Computed values

Q: What does r2SCAN+rVV10 give for C26H10N4 (space group P-1) (at 2 GPa)?
A: The volume per atom is 9.5 A^3/atom.
Experimentally, C26H10N4 (P-1) at ambient pressure has a volume of 12.45 Å³/atom (100 K, diffraction).

Task: estimate the AM05 result for SrPdNiGa5 (space group Imm2) (remark: doubtful: it includes the strain energy of another functional's geometry).
Answer: enthalpy of formation -0.50 eV/atom